La<sub>4</sub>InSnPb<sub>4</sub> in P4/m, No. 83
functional: GGA-PBE
remark: without LO-TO splitting
highest zone-center phonon: 128 cm-1

Al3As2Sb in I-4m2
functional: r2SCAN+D3(BJ)
remark: doubtful
electron effective mass: 0.35 m_e

MgCl<sub>2</sub> in P4<sub>2</sub>/mnm, No. 136, biaxially strained by -1% in the (001) plane
functional: PBEsol+D3
volume: 20.8 Å³/atom
experiment: unstrained MgCl2 (P-3m1): volume 22.68 Å³/atom (diffraction)

MoSe<sub>2</sub> in R3m, No. 160, at the lattice parameters of MoS<sub>2</sub>
functional: SCAN
calculated smallest direct gap: 1.572 eV
experiment: unstrained MoSe2 (P63/mmc): smallest direct gap 1.55 eV (single crystal, 300 K, A exciton transition energy, exciton binding not added, piezoreflectance)

InGa5As6 in P3m1
functional: PBEsol0
calculated band gap: 1.47 eV

MoReS<sub>2</sub>Se<sub>2</sub> in P-6m2, No. 187
functional: DFT-LDA
formation energy: -0.57 eV/atom

KCNSe in Pbcm, No. 57
functional: HSE06@PBE
calculated smallest direct gap: 4.713 eV

YScAlN<sub>3</sub> in Imm2, No. 44, +2.4% [001] uniaxial strain, lateral dimensions fixed
functional: GGA-PBEsol
hole mass (harmonic mean over directions): 0.386 m_e
energy relative to the unstrained cell: 7.958 meV/atom
uniaxial stress, positive in tension: 9.256 GPa

Mo2SSeTe2 in P3m1, -2% biaxial strain in the (0001) plane
functional: r2SCAN+rVV10
calculated band gap: 0.20 eV

NaMo6Se8 in R-3, +1% biaxial strain in the (10-10) plane
functional: GFN1-xTB (tight binding)
calculated band gap: 0.00 eV

ScInN2 in R-3m
functional: GGA-PBE
remark: without LO-TO splitting
highest zone-center phonon: 563 cm-1

Ge<sub>2</sub>SSe, two-dimensional (2D) nanosheet, under an in-plane biaxial strain of -2%
functional: WC
remark: doubtful
electron effective mass: 0.16 m_e